First-principles data

Calculations on ReS3SeTi (P3m1) (at 1.5 GPa) with rev-vdW-DF2 yield a density of states within about 0.2 eV of the Fermi level of 0.678 states/eV per atom.
With PBE+U, we obtain for CsF4Gd (Pnma) a formation energy of -3.92 eV per atom.
Experiment gives GaSe (hexagonal, P63/mmc) an electron mass of 0.5 m_e (in the basal plane). Calculations on γ-GaSe with r2SCAN+D3(BJ) yield an electron effective mass of 0.14 electron masses.
Calculations on MoO6W (Fm-3m) (under biaxial strain of +2.4% in the (001) plane, other dimensions fixed) with DFT-PBE yield an energy relative to the unstrained cell of 23.23 meV/atom and a mean in-plane stress, positive in tension of 11.87 GPa.
With Stillinger-Weber (force field), we obtain for Hg3STe2 (I-4m2) (remark: without LO-TO splitting) a highest zone-center phonon of 327 cm⁻¹.
Experimentally, BaP2Rh2 (I4/mmm) has a band gap of 0 eV (a metal, no gap). With DFT-PBE, we obtain for BaP2Rh2 (I4/mmm) a computed band gap of 0.00 eV.
With DFT-PBE, we obtain for Ga2NP (R3m) a density of 4.737 g/cm³, a mean distance to the nearest neighbour of 2.089 Å, a lattice constant a of 3.562 Å, a lattice constant c of 17.66 Å and a mean distance from the Ga site to its first shell of neighbours of 2.093 Å.
When unstrained O5PbSe2 (P21/c) is measured, the volume is 15.58 Å³/atom (295 K, diffraction). With DFT-PBEsol, we obtain for O5PbSe2 (P21/c) (uniaxial strain ε = -0.5% along [010]) a volume of 15.3 Å³ per atom.
With DFT-PBEsol, we obtain for GaScInN3 (Imm2) a formation energy of -0.64 eV per atom.
Calculations on In4PAs3 (R3m) (+4.5% biaxial strain in the (0001) plane) with PBE+D3(BJ) yield a volume of 30.1 Å³ per atom.
With DFT-PBEsol, we obtain for Fe9Pd2Pt (P4/mmm) (+0.5% biaxial strain parallel to (001)) a lattice constant a of 3.703 Å, a lattice constant c of 10.96 Å, a density of 10.07 g/cm³, a mean distance to the nearest neighbour of 2.596 Å, a shortest distance from Fe to its first shell of neighbours of 2.593 Å and a longest distance from Fe to its first shell of neighbours of 2.618 Å.
With DFT-PBEsol, we obtain for AgPtTa3W3 (Pmmm) a density of states within about 0.2 eV of the Fermi level of 0.815 states/eV per atom, a shear modulus (Hill average) of 75.92 GPa, a Young's modulus (Hill average) of 207.3 GPa, a Poisson's ratio (Hill average) of 0.365, a longitudinal speed of sound in a polycrystal of 4.484 km/s and a transverse speed of sound in a polycrystal of 2.068 km/s.
With DFT-PBE, we obtain for NaAu3S2 (Fd-3m) an electron effective mass of 0.14 electron masses.
Experiment gives Ti0.5Si0.5O2 (alloy) a static permittivity of 23 (sol-gel film calcined at 600 C, 0.5 kHz to 13 MHz, approximate). With DFT-PBEsol, we obtain for O4SiTi (Cmmm) (-1.5% biaxial strain parallel to (001)) (remark: doubtful) a static dielectric constant of 59.9.
Experimentally, InSe (γ (3R), R3m) has a highest zone-centre phonon of 225 cm⁻¹ (single crystal, A1 nonpolar mode, Raman scattering). Calculations on monoclinic InSe (C2/m) with vdW-DF-cx (remark: without LO-TO splitting) yield a highest zone-center phonon of 210 cm⁻¹.
With DFT-PBEsol, we obtain for zircon-type ScPO4 (I41/amd) (+1% biaxial strain in the (001) plane) a strain normal to the (001) plane of -0.563 %.
With PET-OMat-S (machine-learned potential), we obtain for ZrMoN2 (P-3m1) (-1% uniaxial strain along [0001]) an energy relative to the unstrained cell of 1.154 meV/atom and a uniaxial stress, positive in tension of -3.260 GPa.
Calculations on In2O3 (C2/m) with r2SCAN+D4 yield an energy relative to the Ia-3 structure of 93.10 meV/atom.
Calculations on AsIn4P2Sb (Pm) (uniaxial strain ε = -0.75% along [001]) with DFT-PBEsol yield a volume of 28.2 Å³ per atom.
With HSE06@PBE, we obtain for Cd2MgS3 (P63mc) (at 3 GPa) a computed band gap of 2.70 eV.
Calculations on MoS9W2 (Cmmm) (at 3 GPa) with MACE-MPA-0 (machine-learned potential) yield a volume of 25.3 Å³ per atom.
Calculations on SeTeZn2 (P3m1) (uniaxial strain ε = +3% along [0001]) with DFT-PBE yield a lowest optical phonon at the zone centre (negative if imaginary) of 45.83 cm⁻¹.
Calculations on Ge7Sn (Amm2) with GFN1-xTB (tight binding) yield a volume of 25.2 Å³ per atom.
With DFT (LDA), we obtain for AlGaIn2O6 (R3) (remark: doubtful: it includes the strain energy of another functional's geometry) a formation energy of -2.46 eV per atom.
Calculations on AsCs2CuI6 (Fm-3m) with DFT-HSE06 yield a computed band gap of 0.59 eV.
With DFT-PBEsol, we obtain for In3AlAs4 (R3m) a volume of 26.8 Å³ per atom.
With DFT-PBE, we obtain for Cr9GaGeSi (Pmm2) a magnetic moment of 0.00 μB per atom.
With PET-OMat-S (machine-learned potential), we obtain for Co3Ge2Hf3Si (P-62m) an elastic constant C44 of 113.2 GPa, a Poisson's ratio (Hill average) of 0.293, a longitudinal speed of sound in a polycrystal of 5.036 km/s, a transverse speed of sound in a polycrystal of 2.726 km/s and an elastic Debye temperature of 367.9 K.
Calculations on Hf2O8TiZr (Pm) (uniaxial strain ε = -1.2% along [001]) with DFT-PBEsol yield a computed smallest direct gap of 3.009 eV.
With PET-OMat-S (machine-learned potential), we obtain for Cd3MgS2Se2 (Cmm2) a formation energy of -0.80 eV per atom.
Calculations on HNaO4Te (P21/c) with HSE06@PBE yield a computed band gap of 4.25 eV.
In experiments on DyLiS2 (R-3m), a = 3.897, c = 18.47 Å. With DFT-PBE, we obtain for DyLiS2 (R-3m) a lattice constant a of 3.911 Å, a lattice constant c of 18.51 Å, a density of 4.745 g/cm³ and a mean distance to the nearest neighbour of 2.733 Å.